First-principles data

SrZnO2 [P4/mmm] by HSE06 => calculated Eg 0.6 eV; vs expt.: SrZnO2 (Pnma): band gap = 3.95 eV (nanostructure, optical absorption edge)
Sn5O6 [C2/c] by HSE06 => calculated lowest direct bandgap 2.24 eV
MgScInSe4 [Imma] by an optimally tuned hybrid (PBE-based) => tuned short-range Fock exchange fraction α 32.6 %, spatial spread of the Wannier orbital on which the hybrid functional is tuned 5.04 Å²
Ba8Co5Ge7O28 [P1, #1] by r²SCAN+U (remark: the crystal is unstable) => decomposition energy per O2 released -3.27 eV per molecule
Sc5Rh2 [C2/c, #15], (310) surface plane by r²SCAN => E_surf 1.4 J m-2
Y8WMo7O24 [P1, #1], gap: HSE06, wavelength: 589, thickness: 500 by r²SCAN+U with independent particles and HSE06's gap, at 589 nm => n at 589 nm (for ħω < direct Eg) 2.42, birefringence at 589 nm (if below the direct band gap) 0.122
GaVSiO5 [Pnma] by r²SCAN => shear elastic modulus 65 GPa, E-modulus 171 GPa
Hf7Nb2N9 [Fm-3m, #225] by r²SCAN => mean atomic volume 11 Å³/atom
CdZn3Te4 [I-42m, #121] by r²SCAN+rVV10 => density 5.74 g/cm³, energy above the convex hull of competing phases 6 meV per atom, cohesion energy 2.57 eV atom⁻¹
Hg2Cd3O4(OH)Cl [C2/m, #12] by r²SCAN+rVV10 => net spin moment 0.0 μ_B/atom
Zr3Fe4Al12 [P6_3/mmc, #194] by r²SCAN => mean atomic volume 15 Å³/atom
AsS2 [C2221] by r²SCAN+rVV10 => net spin moment 0.0 μ_B/atom
TiVCo2SnBi [P-4m2, #115] by r²SCAN => shear elastic modulus 62 GPa, E-modulus 163 GPa
CsLiBa2Th4N3F13 [Cmmm] by r²SCAN+rVV10 => net spin moment 0.0 μ_B/atom
Ag4Hg4V3O12(AsO4) [Cmc2_1, #36] by HSE06 => calculated Eg 2.7 eV
Bi2O2(SO4) [C2/c, #15], (10-1) surface plane by r²SCAN => E_surf 0.4 J m-2
potassium pertechnetate (KTcO4) [Pbcn, #60], (010) surface plane by r²SCAN+rVV10 => E_surf 0.2 J m-2
CaFe2O4-type BaGd2O4, (001) surface plane by r²SCAN => IP 4.6 eV
Al2GeS [I-42d, #122] by HSE06 => ΔEf -0.5 eV atom⁻¹
zinc-blende magnesium sulfide by r²SCAN+rVV10 => mean atomic volume 22 Å³/atom; vs expt.: MgS (Fm-3m): volume = 17.61 Å³/atom (diffraction)
Li17In21O40 [Cm, #8] by r²SCAN => ΔEf -1.9 eV atom⁻¹
PdSi4Se8 [P-4, #81] by r²SCAN+rVV10 => density 4.54 g/cm³, cohesion energy 3.87 eV atom⁻¹
LaMnSb2 [P4/nmm] by r²SCAN => mean atomic volume 27 Å³/atom
LaAcO3 [P3m1, #156] by r²SCAN+rVV10 => bulk modulus B0 116 GPa